Computed values

Crystal  Symmetry  Case  Functional  Remark  Result  experiment
BaZr6Pb intermetallic  Cmcm, orthorhombic  -  DFT-PBEsol  -  enthalpy of formation -0.11 eV/atom  -
W7S30  P1  (001) surface, against: water  r2SCAN+rVV10  -  semi-local DFT ionization potential (IP) 5.79 eV; semilocal EA 3.77 eV  -
Ba16Pt8O23Se  Amm2, orthorhombic  -  DFT-r2SCAN  -  density 7.94 g/cm^3; energy above the lowest-energy combination of other phases 41 meV/atom; atomisation energy per atom 5.17 eV/atom  -
Ga2Ge2O7  P21/c  -  DFT-HSE06  -  calculated direct band gap 4.24 eV; calculated E_g (with SOC) 4.19 eV  -
perovskite gadolinium orthogallate(010)  -  against: GaN  HSE06, as a correction to r2SCAN  about 0.7 eV less on a face of like energy  HSE06 ionization potential 7.69 eV; HSE06 electron affinity 1.98 eV  -
erbium tantalum oxide (ErTa7O19)  P-6c2, hexagonal  -  DFT-r2SCAN  4f levels left out  calculated band-gap energy 3.81 eV  -
La3Sb2Se3  P21/m  -  DFT-r2SCAN  -  net spin moment 0.00 Bohr magnetons per atom  -
tungsten trioxide (WO3)  Pnma, orthorhombic  -  r2SCAN+rVV10  -  V/N 12.2 A^3/atom  WO3 (P21/c): volume 13.22 Å³/atom (diffraction)